First-principles data

- HgSe (No. 59): PET-OMAD-S (machine-learned potential) mean atomic volume 31.4 A^3/atom [experiment: HgSe (F-43m): volume 28.07 Å³/atom (diffraction)]
- CaGeO3 wollastonite (P-1), Fe substituting for Ge (site 3 of 3), 1 in 6: AM05 total spin magnetic moment of the cell 4 Bohr magnetons, maximum atom-resolved spin moment 3.024 Bohr magnetons
- LiCrSe2 (P-3m1), (11-20) surface, 10.9 Å film: DFT-r2SCAN surface energy σ 0.86 J m⁻²
- ReCr₂O₆(001) surface (No. 136), thickness t = 9.0 Å: vdW-DF-C09 magnetic moment 0.72 μB/atom
- CaBiS₂Cl (No. 12): DFT-HSE06 calculated widest gap in the density of states around EF 2.898 eV, calculated energy of the lowest unoccupied state relative to the highest occupied state 2.898 eV
- Y₅SbBi₄ (No. 71): DFT-PBEsol bulk modulus K 61 GPa
- Sn₂Pb₃HgSe₆ (No. 12): DFT-r2SCAN average distance from Sn to its 6 nearest neighbors 3.026 Å, average distance from Pb to its 6 nearest neighbors 3.066 Å
- Pt5Cu (C2/m), (100) surface, 11.6 Å film: DFT-HSE06 average DOS within approximately ±0.2 eV of the Fermi level 0.738 states/eV per atom